Ta$_{2}$NbMoC$_{4}$ (space group Cm) (+0.8% biaxial strain in the (001) plane) was studied in optB88-vdW, where its D(E) averaged from about 0.2 eV below to about 0.2 eV above E$_{F}$ equals 0.310 states/eV per atom. NbRu$_{3}$O$_{8}$ (space group Cmmm) was studied in DFT-PBE, where its cell volume per atom equals 11.0 Å^3/atom. Within SevenNet-0+D3(BJ) (machine-learned potential), ZrPtSe4 (space group P2/m) (+3.38% shear strain between [001] and [010]) is found to have a softest optical mode frequency at q = 0 (negative if unstable) of -26.57 cm-1. ScBi2FeO6 (space group R3) was studied in PBEsol0 (remark: not the ground state), where its theoretical band gap E$_{g}$ equals 4.18 eV. PbSiCSn (space group Pmm2) was studied in DFT (LDA) (remark: doubtful), where its D(E) averaged from about 0.2 eV below to about 0.2 eV above E$_{F}$ equals 0.288 states/eV per atom and its mean carrier speed at the Fermi energy equals 7.202 10⁵ m/s. BaHgGeSe$_{4}$ (space group Ama2) was studied in LAK, where its theoretical min. direct gap equals 1.816 eV. Measurements on it find an optical gap of 2.49 eV (at an unstated temperature). Within MACE-MPA-0 (machine-learned potential), Cs$_{3}$BrI$_{2}$ (space group P4/mmm) (+0.5% biaxial strain in the (001) plane) is found to have a softest optical mode frequency at q = 0 (negative if unstable) of 18.93 cm-1. Within SevenNet-0 (machine-learned potential), Cd2SSe (space group R-3m) is found to have a cell volume per atom of 22.3 Å^3/atom. Within PW91, MgCdSn$_{2}$O$_{6}$ (space group R3) is found to have an electron effective mass m* of 0.22 mₑ. Within DFT-PBE, Y2ScInN4 (space group C2/m) is found to have a directionally averaged hole effective mass (harmonic mean) of 0.647 mₑ, a VRH shear modulus G of 99.84 GPa, a Young's modulus (Voigt–Reuss–Hill average) of 249.2 GPa, a Voigt-Reuss-Hill Poisson ratio ν$_{VRH}$ of 0.248 and a longitudinal sound speed in the polycrystalline material of 7.020 km/s. Within rigid-ion Morse (force field), SnSiO4 (space group Cmmm) (remark: without LO-TO splitting) is found to have a highest optical phonon frequency at Γ of 939 cm-1. Within MACE-MPA-0 (machine-learned potential), KLaNbRuO$_{6}$ (space group F-43m) is found to have a cell volume per atom of 12.9 Å^3/atom. SnGeTe$_{2}$ (space group R-3m) (+2% uniaxial strain along [11-20]) was studied in PET-OMat-S (machine-learned potential), where its energy difference ΔE with respect to the unstrained lattice equals 1.640 meV/atom and its uniaxial stress (+ tensile, − compressive) equals 0.888 GPa. Within DFT-r2SCAN, SrPbPBr (space group Pmm2) (remark: without LO-TO splitting) is found to have a highest optical phonon frequency at Γ of 283 cm-1. Within DFT-PBEsol, hcp Hf (space group P63/mmc) is found to have a mass per unit volume of 13.76 g/cm3, a lattice parameter a of 3.157 Å and a cell parameter along the c axis of 4.991 Å. Experiment gives it a density of 13.1 g/cm³ (hcp, 293 K) and a = 3.188, c = 5.042 Å (HCP). ZrGeO$_{4}$ (space group Pmmm) was studied in rigid-ion Morse (force field), where its cell volume per atom equals 11.2 Å^3/atom. In experiments on ZrGeO4 (I41/a), the volume is 10.41 Å³/atom (diffraction).